* CuAl2-type Ta2Ni (I4/mcm), +3% biaxial strain in the (001) plane: AM05 cell volume per atom 15.7 Å³ per atom; vs observed: unstrained Ta2Ni (I4/mcm): volume 15.55 Å³/atom (diffraction)
* CoIrV (P6$_{3}$/mmc), -0.75% biaxial strain parallel to (0001): HSE cell volume per atom 12.0 Å³ per atom
* Ge3Si (R3m): rMS-RPBEl cell volume per atom 22.4 Å³ per atom
* BrCl$_{3}$I$_{2}$Pb$_{3}$ (R3): r2SCAN+rVV10 cell volume per atom 35.2 Å³ per atom